## rock-salt ZnO, -1% biaxial strain in the (110) plane
PBE results
static k value: 29
observed: unstrained ZnO (wurtzite, P63mc): static permittivity 9

## GeSiAs2O in Cc, -3.6% biaxial strain in the (100) plane, other dimensions held
HSE06@PBE results
theoretical E_g^dir: 1.302 eV

## B2 FeCo in Pm-3m
PBE results
volumetric mass density: 8.309 g/cc
average nearest-neighbor distance: 2.461 Å
unit-cell parameter a: 2.841 Å
mean Co-site bond distance (CN = 12): 2.588 Å
observed: density 8.23 g/cm³ (wairauite, calculated from X-ray cell), a = 2.857 Å (diffraction)

## wurtzite SiC, -2% biaxial strain in the (11-20) plane
PBEsol results
strain energy: 15.58 meV atom⁻¹
average in-plane stress (tensile positive): -11.54 GPa